Simulation summary

Calculations on BaIrIn2 in Cmcm, orthorhombic with r2SCAN yield a lattice constant a of 4.490 Å, a lattice constant c of 8.054 Å, a density of 8.824 g/cm³, a mean distance to the nearest neighbour of 2.884 Å, a shortest distance from Ir to its first shell of neighbours of 2.800 Å and a longest distance from Ir to its first shell of neighbours of 3.500 Å. In experiments on it, a = 4.433, b = 11.513, c = 8.06 Å (diffraction, on the paper's own axes).
Calculations on Zn3V2O8 in R-3m, rhombohedral (+2% biaxial (0001) strain at constant perpendicular cell length) with r2SCAN yield an energy relative to the unstrained cell of 7.798 meV/atom and a mean in-plane stress, positive in tension of 5.389 GPa.